Within hybrid DFT (HSE06), Rb₃MoBr₆ [R-3c] is found to have a theoretical minimum direct band gap of 3.68 eV. TbMnCrO₆ [Cmcm] was studied in r2SCAN+U (remark: 4f moments left out), where its magnetic moment equals 0.0 μ_B/atom. LaRu₃B₂ [P6/mmm] was studied in DFT (PBE), where its magnetic moment equals 0.0 μ_B/atom. Within DD-r2SCANH with spin-orbit coupling, BaSbO₃ [R-3] is found to have a theoretical bandgap of 1.9 eV. When BaSbO3 (breathing-distorted cubic perovskite, Fm-3m) is measured, the smallest direct gap is 2.54 eV (powder, 300 K, diffuse reflectance spectroscopy). Cs2Zr(PO4)2 [P-3m1] was studied in r2SCAN+rVV10, where its formation energy from the elements equals -2.9 eV/atom. NiCrVO₆ [Cm] was studied in r2SCAN+U, where its density ρ equals 3.84 g cm⁻³ and its energy above the convex hull of competing phases equals 70 meV per atom. LiV₂B₆ [P6/mmm] was studied in DFT (r2SCAN), where its magnetic moment equals 0.0 μ_B/atom. Within DFT (r2SCAN), YAgTe₂ [Fd-3m] is found to have a magnetic moment of 0.0 μ_B/atom.